Simulation summary

| formula | symmetry | functional | result | experiment |
|---|---|---|---|---|
| cubic PdF2 (palladium(II) fluoride) | Fm-3m, no. 225 | rSCAN | energy of formation -1.03 eV per atom | PdF2 (P42/mnm): formation enthalpy -495 kJ/mol (at 298 K, by solution calorimetry) |
| trigonal ordered AgCl0.5I0.5 | P3m1, no. 156 | PET-OMAD-S (machine-learned potential) | volume 29.5 Å³ per atom | - |
| hexagonal MnPdNi6 | P-6m2, no. 187 | PET-OMat-S (machine-learned potential) | volume 11.7 Å³ per atom | - |
| monoclinic Na2LaInSe4 | P2/m, no. 10 | HSE06 | computed smallest direct gap 1.368 eV | - |